DFT-r2SCAN run on Ba2PtSiO6 in P2_1/c finished: volume = 15 Å³ per atom
DFT-r2SCAN run on Ni2CoS6 in P2_1/c finished: volume = 15 Å³ per atom
r2SCAN+U run on TaV2O6 in Pc finished: volume = 11 Å³ per atom
DFT-r2SCAN run on Mo7Si3 in P2/m, non-spin-polarized finished: volume = 15 Å³ per atom
DFT-r2SCAN run on Mo25Ge2Si8 in I4_1/amd, non-spin-polarized finished: volume = 15 Å³ per atom
DFT-HSE06 run on TlRuO4 in P2_1/c finished: volume = 12 Å³ per atom
DFT-r2SCAN run on Hf4Zr3N in P6_3/m finished: volume = 20 Å³ per atom
DFT-r2SCAN run on Sr4Ti4O11 in Amm2 finished: volume = 13 Å³ per atom
DFT-r2SCAN run on AlClF4 in P2_1/c finished: volume = 14 Å³ per atom
r2SCAN+rVV10 run on α-KNO3 in Pnma finished: volume = 15 Å³ per atom [lab value: volume 15.96 Å³/atom (298 K, diffraction)]
DFT-r2SCAN run on ZnTiN2 in R-3m finished: volume = 10 Å³ per atom
HSEsol run on InI2 in Pnna finished: volume = 42 Å³ per atom [lab value: volume 42.98 Å³/atom (diffraction)]